First-principles data

Task: estimate the r2SCAN+U+rVV10 result for monoclinic Cu$_7$RuV$_8$O$_{32}$ [C2/m].
Answer: density 4.86 g/cm³ and energy above competing phases 113 meV/atom

Q: What does r2SCAN give for trigonal Eu$_6$ClF$_{13}$ [P3] (remark: the magnetic order is undecided)?
A: The largest atomic moment is 6.48 μB, the magnetisation is 1.42 T, the size of the spin polarisation at Fermi level is 100 % and the lead of parallel spins over the best other order is 0.0 meV per magnetic atom.

Q: What does r2SCAN give for HgIn2GaSnP5 [No. 20]?
A: The electronic permittivity by r2SCAN is 11.13.

Task: estimate the r2SCAN result for orthorhombic Ti$_3$Tc$_2$Ru [Cmmm].
Answer: mean energy of a set of vacancies 2.36 eV

Q: What does r2SCAN+rVV10 give for the (321) surface of BaY2Te4 [I-42d]?
A: The surface energy is 0.56 J/m2.

Task: estimate the HSE06 result for chalcopyrite AgAlS2 [I-42d].
Answer: theoretical band gap 3.16 eV
In experiments on it, the band gap is 3.13 eV (single crystal, room-temperature gap).

Q: What does an estimate of Ce³⁺'s light (r2SCAN+U ΔSCF and a learned potential's force constants, scaled to measurement) give for tetragonal La$_2$BeAl$_2$O$_7$ [P-42$_1$m]?
A: The estimated energy of Ce³⁺'s 5d-4f emission is 3.19 eV.

Q: What does r2SCAN+rVV10 give for tetragonal RbBaTaO$_4$ [P4/nmm]?
A: The formation energy is -3.02 eV/atom.

Task: estimate the an optimally tuned hybrid result for trigonal CaBe$_2$P$_2$ [P-3m1].
Answer: theoretical band gap 1.54 eV

Q: What does r2SCAN give for orthorhombic Be$_4$TeS$_3$ [Pmn2$_1$]?
A: The bulk modulus is 84 GPa.

Task: estimate the HSE06 result for Rb3VO4 [Pnma].
Answer: theoretical band gap 5.50 eV

Q: What does QSGW give for Al2SiS2 [P-3m1]?
A: The least direct gap by QSGW is 2.78 eV.

Q: What does r2SCAN give for Zr5CuZn3 [I4mm]?
A: The shear modulus is 46 GPa and the Young's modulus is 122 GPa.

Task: estimate the r2SCAN+rVV10 result for Bi2SeS2 [R-3m].
Answer: density 6.85 g/cm³, energy above competing phases 42 meV/atom and cohesive energy 3.18 eV/atom

Task: estimate the r2SCAN+rVV10 result for monoclinic Tl$_3$CdCl$_5$ [C2/m].
Answer: net magnetic moment 0.00 μB/atom

Task: estimate the r2SCAN+U+rVV10 result for the (0001) surface of Ni(OH)2 [P-3m1].
Answer: surface energy 0.35 J/m2